Crystal, Symmetry, Case, Method, Remark, Result, measured
GaAl3N4, P3m1, "+1.6% uniaxial strain along [0001], other dimensions held", LDA, -, mean distance to the nearest neighbour 1.899 Å; shortest distance from Al to its first shell of neighbours 1.892 Å; longest distance from Al to its first shell of neighbours 1.906 Å, -
cubic Sc3TiN4, "Pm-3m, no. 221", +1% strain applied along the [111] axis, PBEsol, -, volume 10.7 Å³/atom, -
trigonal NbSn4S8Se2, "P3m1, no. 156", -, rev-vdW-DF2, -, volume 22.8 Å³/atom, -
cubic Hf3NbO8, "Pm-3m, no. 221", +3% (001) biaxial strain, PBEsol, -, volume 10.9 Å³/atom, -
stannite-type Cu2ZnGeSe4, -, pressure: 6 GPa, PBEsol, -, volume 20.0 Å³/atom, Cu2ZnGeSe4 (I-42m) at ambient pressure: volume = 21.73 Å³/atom (diffraction)
monoclinic Al2Sc3N5, "C2/m, no. 12", -, revPBE, -, mean electron mass 0.34 m_e, -
orthorhombic TaVN2, "Amm2, no. 38", -, PBE, -, volume 9.9 Å³/atom, -
stannite Cu2HgSnSe4, -, -, r²SCAN, -, volume 24.7 Å³/atom, volume = 24.25 Å³/atom (diffraction)
CdZnSSe, P3m1, -1.5% biaxial strain in the (0001) plane, Stillinger-Weber (force field), without LO-TO splitting, top optical phonon 434 cm-1, -
monoclinic Ga3AlP3As, "Cm, no. 8", "biaxially strained by +3% in the (001) plane, cell otherwise fixed", PBE, -, mean distance to the nearest neighbour 2.432 Å; shortest distance from P to its first shell of neighbours 2.398 Å; longest distance from P to its first shell of neighbours 2.456 Å, -
orthorhombic Mn2Co2N, "Cmmm, no. 65", -, PBEsol, -, volume 9.9 Å³/atom, -
tetragonal Sr2TiNbO6, "P4/mmm, no. 123", -, WC, -, volume 12.5 Å³/atom, -
Ga4Se3S, P3m1, -1.5% biaxial strain in the (0001) plane, r²SCAN+D3(BJ), -, volume 23.2 Å³/atom, -
zinc-blende AlP, F-43m, -, PBEsol, -, volume 20.5 Å³/atom, -
orthorhombic CoAu2Ag, "Pmm2, no. 25", +0.5% (001) biaxial strain, EAM (force field), -, "energy relative to the unstrained cell 0.437 meV/atom; mean in-plane stress, positive in tension 0.901 GPa", -
orthorhombic VWO5, "Amm2, no. 38", -, PBEsol, -, net moment 0.11 μB/atom, -